Relaxed structures from a DFT study of interstitial Ar in BP (F-43m)

They can include metastable forms and reference structures, such as a clean host or a free molecule. Learned potentials proposed many of the starting structures, and made any amorphous part.

A periodic cell (ArB27P27, charge +1, net moment 1 μB), relaxed in r2SCAN with forces of up to 0.18 eV/Å left:
55
Lattice="-6.8043 0 6.8043 0 6.8043 6.8043 -6.8043 6.8043 0" pbc="T T T"
B -4.63 4.595 0.112
B -4.567 6.721 2.209
B -6.866 4.543 2.33
B -2.253 4.454 2.254
B -6.812 9.021 2.279
P -3.417 3.365 3.385
P -5.677 5.668 3.42
P -7.971 7.917 3.395
B -4.549 4.498 4.526
B -9.094 9.05 4.54
B -6.837 6.816 4.55
B -6.79 11.28 4.559
B -4.958 9.451 4.954
P -5.682 3.364 5.648
P -7.953 5.634 5.649
P -3.398 5.624 5.619
P -10.222 7.909 5.655
P -7.98 10.191 5.677
P -5.88 7.976 5.82
B -6.811 4.498 6.787
B -2.301 4.525 6.814
B -9.082 6.769 6.774
B -4.556 6.802 6.783
B -0.037 6.791 6.818
B -11.358 9.038 6.796
B -2.313 9.052 6.792
B -6.898 9.117 6.906
P -7.934 3.344 7.902
P -10.201 5.621 7.92
P -5.655 5.622 7.9
P -12.478 7.904 7.925
P -7.927 7.891 7.911
P -3.432 7.92 7.931
P -10.219 10.157 7.92
P -7.971 12.458 7.941
P -5.731 10.221 8.001
B -9.034 9.041 9.003
B -6.768 6.744 9.054
B -2.298 6.786 9.075
B -4.562 9.052 9.073
B -11.334 11.299 9.079
P -9.674 7.342 9.547
P -7.83 5.517 10.162
P -5.68 7.905 10.188
P -12.516 10.202 10.183
P -7.991 10.158 10.226
P -10.237 12.46 10.199
B -8.899 6.577 11.254
Ar -10.52 8.268 11.32
B -6.815 9.034 11.33
B -11.366 13.586 11.348
B -9.139 11.326 11.358
P -7.941 7.889 12.432
P -12.508 12.471 12.485
P -10.301 10.385 12.638
